{"formula": "zinc-blende InSb", "sg": "F-43m", "experiment": "longitudinal speed of sound = 3.66 km/s (298 K), transverse speed of sound = 1.91 km/s (293 K), Debye temperature = 203 K (zincblende, 300 K)", "xc": "PBEsol", "remark": "doubtful: the k-mesh, or the interpolation on it, may be too coarse", "longitudinal speed of sound in a polycrystal [km/s]": 3.258, "transverse speed of sound in a polycrystal [km/s]": 1.521, "elastic Debye temperature [K]": 156.3}
{"formula": "EuO", "sg": "Fm-3m", "experiment": "Debye temperature = 353 K", "xc": "MACE-MPA-0 (machine-learned potential)", "longitudinal speed of sound in a polycrystal [km/s]": 4.612, "transverse speed of sound in a polycrystal [km/s]": 2.700, "elastic Debye temperature [K]": 350.7}
{"formula": "ordered Sn0.25Si0.25Ge0.5O2", "sg": "P-1", "xc": "PBE", "longitudinal speed of sound in a polycrystal [km/s]": 7.996, "transverse speed of sound in a polycrystal [km/s]": 4.590, "elastic Debye temperature [K]": 705.3}
{"formula": "In4AlGaN6", "sg": "Cm", "xc": "PET-OMat-S (machine-learned potential)", "longitudinal speed of sound in a polycrystal [km/s]": 6.065, "transverse speed of sound in a polycrystal [km/s]": 3.345, "elastic Debye temperature [K]": 457.3}
{"formula": "In2Ga3AsN4", "sg": "P1", "xc": "PET-MAD-S 1.6 (machine-learned potential)", "longitudinal speed of sound in a polycrystal [km/s]": 5.941, "transverse speed of sound in a polycrystal [km/s]": 3.282, "elastic Debye temperature [K]": 443.1}
{"formula": "fcc Sc", "experiment": "Sc (P63/mmc): longitudinal speed of sound = 5.57 km/s (polycrystal, transducer transit time), transverse speed of sound = 3.07 km/s (polycrystal, transducer transit time), Debye temperature = 344 K (calorimetric, about 99.8% purity, specimen I, low-temperature calorimetry)", "xc": "PET-OMat-S (machine-learned potential)", "longitudinal speed of sound in a polycrystal [km/s]": 5.023, "transverse speed of sound in a polycrystal [km/s]": 2.600, "elastic Debye temperature [K]": 297.7}
{"formula": "Sr2ZrSnO6", "sg": "Fm-3m", "xc": "MACE-MPA-0 (machine-learned potential)", "longitudinal speed of sound in a polycrystal [km/s]": 6.841, "transverse speed of sound in a polycrystal [km/s]": 3.910, "elastic Debye temperature [K]": 533.4}
{"formula": "rock-salt ScN", "sg": "Fm-3m", "experiment": "Debye temperature = 721 K", "xc": "r2SCAN", "longitudinal speed of sound in a polycrystal [km/s]": 10.11, "transverse speed of sound in a polycrystal [km/s]": 6.274, "elastic Debye temperature [K]": 915.7}
{"formula": "ordered In0.75Ga0.25Sb", "sg": "P-43m", "xc": "PET-OMat-S (machine-learned potential)", "longitudinal speed of sound in a polycrystal [km/s]": 3.392, "transverse speed of sound in a polycrystal [km/s]": 1.867, "elastic Debye temperature [K]": 189.6}
{"formula": "B4N3P", "sg": "Cm", "xc": "PBE", "longitudinal speed of sound in a polycrystal [km/s]": 13.77, "transverse speed of sound in a polycrystal [km/s]": 8.886, "elastic Debye temperature [K]": 1494}
{"formula": "ordered Zn0.75Cd0.25Se", "sg": "P-43m", "xc": "PBE", "longitudinal speed of sound in a polycrystal [km/s]": 4.000, "transverse speed of sound in a polycrystal [km/s]": 2.077, "elastic Debye temperature [K]": 236.4}
{"formula": "ordered AlSb0.75As0.25", "sg": "P-43m", "xc": "PBE+D3(BJ)", "longitudinal speed of sound in a polycrystal [km/s]": 4.936, "transverse speed of sound in a polycrystal [km/s]": 2.774, "elastic Debye temperature [K]": 303.4}
{"formula": "ordered CdZr0.5Ti0.5O3", "sg": "R3", "xc": "PBEsol", "longitudinal speed of sound in a polycrystal [km/s]": 5.727, "transverse speed of sound in a polycrystal [km/s]": 2.575, "elastic Debye temperature [K]": 373.0}
{"formula": "antifluorite Mg2Ge", "experiment": "Debye temperature = 488 K (calorimetric, specific heat)", "xc": "PET-MAD-S 1.6 (machine-learned potential)", "longitudinal speed of sound in a polycrystal [km/s]": 6.098, "transverse speed of sound in a polycrystal [km/s]": 3.829, "elastic Debye temperature [K]": 451.3}
{"formula": "In2AlGa3N6", "sg": "Cm", "xc": "PET-OMat-S+D3(BJ) (machine-learned potential)", "longitudinal speed of sound in a polycrystal [km/s]": 6.723, "transverse speed of sound in a polycrystal [km/s]": 3.756, "elastic Debye temperature [K]": 534.5}
{"formula": "HgTe", "sg": "F-43m", "experiment": "longitudinal speed of sound = 2.76 km/s (298 K), Debye temperature = 147.5 K (calorimetric, limit T to 0 K)", "xc": "PBEsol", "remark": "doubtful: the k-mesh, or the interpolation on it, may be too coarse", "longitudinal speed of sound in a polycrystal [km/s]": 2.720, "transverse speed of sound in a polycrystal [km/s]": 1.195, "elastic Debye temperature [K]": 123.0}